Computed values

cubic Mn7O12Pb by PBE+U → cell volume per atom 10.8 A^3/atom
orthorhombic ReS8W3 in #25 by PBE+D3(BJ) → unit-cell edge length a 3.144 angstrom, lattice constant b 12.11 angstrom, c-axis lattice parameter 5.458 angstrom, density 7.944 g/cm³, mean nearest-neighbour distance 2.398 angstrom, shortest center-to-vertex distance in the S coordination polyhedron 2.373 angstrom
tetragonal Fe2Mn2Ni3Pd in #99, +1.5% [001] uniaxial strain by PET-OMat-S (machine-learned potential) → cell volume per atom 12.4 A^3/atom
cubic C6Cs2IrLiN6 in #225, (001)-plane biaxial strain: +1.2% by DFT (LDA) → cell volume per atom 18.3 A^3/atom; vs experiment: unstrained C6Cs2IrLiN6 (Fm-3m): volume 19.25 Å³/atom (diffraction)